Computed values

crystal & symmetry & case & functional & cell volume per atom [Å³/atom] & experiment \\
\hline
Ba₂Ni₂Cu & Cm, no. 8 & - & r2SCAN & 28.3 & - \\
Li₂Zr₂Rh₂TlSb & I4̄2d, no. 122 & - & r2SCAN+rVV10 & 16.7 & - \\
BiAl2Te3 & P-3m1 & - & r2SCAN+D4 & 32.0 & - \\
delafossite CuScO2 & R-3m & - & r2SCAN & 12.7 & volume = 12.75 Å³/atom (diffraction) \\
Pd₂TiO₆ & C2/m, no. 12 & - & r2SCAN & 14.7 & - \\
NaAlSi₆O(CN₂)₄N₆ & P1, no. 1 & - & PBE0 & 13.5 & - \\
Cs₂PaUO₆ & Fm3̄m, no. 225 & - & r2SCAN & 17.1 & - \\
CsMo₂O₆ & R3m, no. 160 & - & r2SCAN+rVV10 & 15.2 & - \\
PtGa₂O₅ & C2/m, no. 12 & - & HSE06 & 12.2 & - \\
Rb7Th2Se8 & P-1 & - & r2SCAN & 39.0 & - \\
Pt₃AlO₆ & P2₁/m, no. 11 & - & r2SCAN & 11.8 & - \\
AlO2H & R-3m & - & r2SCAN & 7.6 & AlO2H (Pnma): volume = 7.38 Å³/atom (diffraction) \\
La₅Ni₂B₂N₅ & I4/mmm, no. 139 & - & r2SCAN & 15.4 & - \\
Cu₅Zn₂Al₅ & R3̄m, no. 166 & - & r2SCAN & 14.1 & - \\
Sc₅N₄H & I4/m, no. 87 & - & r2SCAN & 11.5 & - \\
RbBaIn₂(PO₄)₃ & P2₁3, no. 198 & - & HSE06 & 14.1 & - \\
CoSbSe & P2₁3, no. 198 & - & r2SCAN+rVV10 & 17.8 & - \\
CrVO₄ & Cmmm, no. 65 & - & r2SCAN & 9.6 & CrVO4 (Cmcm): volume = 11.38 Å³/atom (diffraction) \\
Zn₂Pt₂SnO₈ & Pnnm, no. 58 & spin-restricted & r2SCAN & 11.3 & - \\
TlPO3 & Pnma & - & r2SCAN+rVV10 & 15.9 & - \\
Be₃Si₆H₈F₆ & C2, no. 5 & - & r2SCAN & 15.8 & - \\
HfTa₂Sb & Cmcm, no. 63 & - & r2SCAN+rVV10 & 19.7 & - \\
In₂SnTa₂O₆ & C2/m, no. 12 & - & r2SCAN+rVV10 & 16.3 & - \\
Pd₂AgAu₂ & Cmmm, no. 65 & - & r2SCAN & 16.4 & - \\